Simulation summary

[DFT (r2SCAN)] omega-Zr in P6/mmm: Debye temperature Θ_D from the average sound velocity = 325.5 K [expt.: Debye temperature 306.1 K (polycrystal, from elastic constants, from ultrasonic speeds at about 7-11 GPa)]
[PET-OMat-S (machine-learned potential)] tetragonal MgMnS2 in P-4m2: Debye temperature Θ_D from the average sound velocity = 315.4 K
[MACE-MPA-0+D3(BJ) (machine-learned potential)] triclinic As2In6P3Sb in P1: Debye temperature Θ_D from the average sound velocity = 230.7 K
[DFT-PBEsol] BaSrHf2O6 in P4/mmm: Debye temperature Θ_D from the average sound velocity = 498.3 K
[GFN1-xTB (tight binding)] monoclinic AsGa7P6 in Cm: Debye temperature Θ_D from the average sound velocity = 358.5 K
[DFT-PBE] rhombohedral InN4Sc2Y in R3m: Debye temperature Θ_D from the average sound velocity = 614.6 K
[PET-MAD-S 1.6+D3(BJ) (machine-learned potential)] Al10P8SbAs in Pm: Debye temperature Θ_D from the average sound velocity = 472.1 K
[DFT (r2SCAN)] LiNbO3-type MgO3Si: Debye temperature Θ_D from the average sound velocity = 1016 K [expt.: MgO3Si (enstatite, Pbca): Debye temperature 731 K (298 K, from elastic constants, from room-temperature elastic moduli)]
[DFT-PBE] monoclinic LuO4Ta in P2_1: Debye temperature Θ_D from the average sound velocity = 430.0 K
[DFT-PBEsol] cubic CoHfSi in F-43m: Debye temperature Θ_D from the average sound velocity = 308.6 K
[DFT (r2SCAN)] tetragonal GeO4Zr in I-4m2: Debye temperature Θ_D from the average sound velocity = 492.1 K
[DFT (r2SCAN)] Sc3InN4 in R-3m: Debye temperature Θ_D from the average sound velocity = 734.3 K